{"formula": "2H β-GaSe", "case": "+0.75% uniaxial strain along [1-100]", "experimental value": "unstrained GaSe (P63/mmc): volume 24.24 Å³/atom (diffraction)", "xc": "HSE06+D3", "volume [Å³ per atom]": 25}
{"formula": "Hf8CoRhZn2", "sg": "I4/mmm", "xc": "DFT-r2SCAN", "formation energy [eV per atom]": -0.3}
{"formula": "Nb2N2SO", "sg": "P-1", "xc": "DFT-r2SCAN", "mean distance from S to its 3 nearest neighbours [Å]": 2.491}
{"formula": "V2TiCN2", "sg": "I4mm", "xc": "DFT-HSE06", "density of states within about 0.2 eV of the Fermi level [states/eV per atom]": 0.376}
{"formula": "Sr2ZrTiO6 (strontium zirconium titanium oxide)", "sg": "Pm", "xc": "DFT-HSE06", "remark": "doubtful: it includes the strain energy of another functional's geometry", "energy of mixing from SrTiO3 and SrZrO3 in the P21/m structure [meV/atom]": 8.557}
{"formula": "Hf-In-Ga compound HfIn2Ga", "sg": "I-4m2", "xc": "PET-OMat-S (machine-learned potential)", "elastic constant C44 [GPa]": 27.88, "Poisson's ratio (Hill average)": 0.312, "longitudinal speed of sound in a polycrystal [km/s]": 3.544, "transverse speed of sound in a polycrystal [km/s]": 1.851, "elastic Debye temperature [K]": 223.3}
{"formula": "Zr-Fe-Ga compound ZrFe2Ga", "sg": "Fm-3m", "case": "on the lattice of TiFe2Ga", "xc": "DFT-r2SCAN", "remark": "doubtful: a control may not isolate what it is meant to, or may not be quite as described", "density of states within about 0.2 eV of the Fermi level [states/eV per atom]": 0.927, "mean Fermi velocity [10⁵ m/s]": 2.147, "spin polarisation near the Fermi level [%]": -84.07, "largest spin moment on one atom [μB]": 0.547}
{"formula": "Al2B2P3Sb", "sg": "R3m", "xc": "DFT-PBEsol", "elastic constant C13 [GPa]": 48.88, "elastic constant C33 [GPa]": 236.2, "elastic constant C44 [GPa]": 48.61, "Poisson's ratio (Hill average)": 0.247, "Vickers hardness (empirical estimate) [GPa]": 9.098, "longitudinal speed of sound in a polycrystal [km/s]": 7.229}
{"formula": "BiZnCaSrAs", "sg": "Cmc2_1", "xc": "r2SCAN+D3(BJ)-ATM", "energy of mixing from SrCaZnAs2 and SrCaZnBi2 in the Cmc21 structure [meV/atom]": -0.313}
{"formula": "Ga4In2NP4As", "sg": "P1", "case": "+1% biaxial strain in the (100) plane, other dimensions held", "xc": "DFT-r2SCAN", "calculated smallest direct gap [eV]": 0.517}
{"formula": "Ge2SiN4", "sg": "Imma", "case": "-1.5% biaxial strain in the (001) plane", "xc": "PET-OMAD-S (machine-learned potential)", "mean lattice thermal conductivity at 300 K [W/(m K)]": 63.73, "mean lattice thermal conductivity at 300 K with a single isotope of each element [W/(m K)]": 69.73}
{"formula": "MgAs2O6", "sg": "P-31m", "xc": "DFT (LDA)", "electron effective mass [electron masses]": 0.38}
{"formula": "Ti-Cu-Al compound TiCuAl", "sg": "Immm", "xc": "DFT-r2SCAN", "density [g/cm³]": 5.267, "mean distance to the nearest neighbour [Å]": 2.537, "lattice constant a [Å]": 4.175, "lattice constant b [Å]": 5.593, "lattice constant c [Å]": 7.474, "mean distance from the Cu site to its 11 nearest neighbours [Å]": 2.707}
{"formula": "AlZn2PN4", "sg": "I-4", "xc": "HSEsol", "calculated smallest direct gap [eV]": 4.956}
{"formula": "Ca3SiO5", "sg": "P-43m", "xc": "r2SCAN+D4", "static dielectric constant": 10}
{"formula": "ZnGePAs", "sg": "R3m", "case": "at 4 GPa", "xc": "DFT-r2SCAN", "density of states within about 0.2 eV of the Fermi level [states/eV per atom]": 0.040}
{"formula": "ordered In0.8Al0.2As", "sg": "I-4m2", "xc": "PET-OMAD-S (machine-learned potential)", "volume [Å³ per atom]": 27}
{"formula": "Y-Cu-Ag-Sn compound Y2CuAgSn", "sg": "Amm2", "xc": "DFT-r2SCAN", "longest distance from Ag to its first shell of neighbours [Å]": 3.043}
{"formula": "Ca2Hf3O8 (calcium hafnium oxide)", "sg": "C2/m", "case": "+2.25% shear strain between [100] and [010]", "xc": "DFT-HSE06", "calculated band gap [eV]": 5.8}
{"formula": "hcp Pd", "xc": "DFT (LDA)", "lowest optical phonon at the zone centre (negative if imaginary) [cm⁻¹]": 71.40}
{"formula": "A15 Cr3Ge", "case": "-3% biaxial strain in the (001) plane", "xc": "DFT-HSE06", "lowest optical phonon at the zone centre (negative if imaginary) [cm⁻¹]": 156.4}
{"formula": "Cs2RbMg3H9 (cesium rubidium magnesium hydride)", "sg": "R-3m", "xc": "DFT-HSE06", "lowest optical phonon at the zone centre (negative if imaginary) [cm⁻¹]": 55.03}
{"formula": "Ti2TaMo3", "sg": "Cmmm", "xc": "HISS", "volume [Å³ per atom]": 16}
{"formula": "BaLaPt2Bi2", "sg": "P-3m1", "case": "on the lattice of BaLaNi2Bi2", "xc": "DFT-r2SCAN", "lowest optical phonon at the zone centre (negative if imaginary) [cm⁻¹]": 46.58}